Rb2HAsO4·2H2O (P21/c): calculated and measured properties

Volume
- calculated, DFT (r2SCAN): 13.09 Å³/atom
- experiment: 12.97 Å³/atom (100 K, diffraction)